Calculated properties

Sr16CuCo7Te8O48 [P-1, No. 2] by r2SCAN+U -> E_form -2.23 eV atom⁻¹
Zr3As [P42/n], (001) surface by r2SCAN+rVV10 -> E_vac − EF 3.85 eV
Li2AuSb(111) slab [F-43m, No. 216] by r2SCAN+rVV10 -> E_surf 0.62 J/m²
CuGeAsTe(0001) slab [R3m, No. 160] by RPBE -> E_surf 0.24 J/m²
AgCd2AlSe4 [I-42m] by an optimally tuned hybrid (PBE-based) -> optimally tuned αSR 35.3 %, spread of the Wannier function used for tuning 2.70 Å²
LaBi3Fe4O12 [Pm, No. 6] by r2SCAN+U -> ρ_calc 8.11 g/cc, formation energy with respect to competing phases 21 meV per atom
IrZnIn(110) slab [Pmmm, No. 47] by r²SCAN -> E_vac − EF 4.08 eV
Zr3GaO [Cmcm, No. 63] by r2SCAN+rVV10 -> elongation of the equilibrium crystal habit 1.1, flatness of the Wulff construction 1.05, Wulff area fraction of the main facet family 28 %, Wulff-shape surface energy Σγ_hkl A_hkl/ΣA_hkl 2.002 J/m², energy of formation for a particle 5 nanometres in size -1.274 eV atom⁻¹, degree of sphericity of the equilibrium crystal habit 0.95
LuCo4In [F-43m] by r²SCAN -> volume 14.4 Å³ per atom
potassium thioantimonate [Cmc2_1, No. 36] by r²SCAN -> ρ_calc 2.59 g/cc, formation energy with respect to competing phases -42 meV per atom, cohesive energy Ec 3.19 eV atom⁻¹
Bi7Al8Mo(BO3)16 [C2, No. 5] by r²SCAN -> shear modulus of elasticity 20 GPa, E-modulus 50 GPa
cubic lutetia by HSE06 -> volume 14.0 Å³ per atom; vs observed: volume 14.04 Å³/atom (diffraction)